Simulation summary

Compound  Space group  System  expt.  Theory  Remark  Highest Γ-point phonon frequency [cm-1]
Ba2SbBr  P4/mmm  -  -  SOGGA  without LO-TO splitting  115
PbSi6C7  I-4m2, No. 119  -  -  PBEsol  without LO-TO splitting  892
TiRu3  P63/mmc, No. 194  lattice parameters set to MoRu3 values  -  MACE-MPA-0 (machine-learned potential)  without LO-TO splitting  173
BaMgAsBr  P4/nmm, No. 129  (110) in-plane biaxial strain of +2%  -  LDA  without LO-TO splitting  268
Cs5AuCl4  I4/mmm, No. 139  -  -  PET-OMat-S (machine-learned potential)  without LO-TO splitting  125
B1 scandium nitride  -  uniaxial [111] strain of +3%  ScN (Fm-3m): highest zone-centre phonon 340.7 cm⁻¹ (film, spectroscopic ellipsometry)  PBEsol  without LO-TO splitting  293
CsLi2Sb  Fm-3m, No. 225  -  -  PBEsol  without LO-TO splitting  189
ordered MoAs0.5P0.5  Pmc21, No. 26  -  -  PBEsol  without LO-TO splitting  387
HfPt2Ga  P63/mmc, No. 194  (11-20) in-plane biaxial strain of +1.5%  -  r2SCAN  without LO-TO splitting  226
Au2ZnGeS4  I-42m, No. 121  lattice parameters set to Ag2ZnGeS4 values  -  PBEsol  without LO-TO splitting  345
Ge2SiN4  Imma, No. 74  (001) in-plane biaxial strain of -1.5%  -  PBEsol  without LO-TO splitting  896
Hf2VS3Se3  P3m1  -  -  rVV10  without LO-TO splitting  310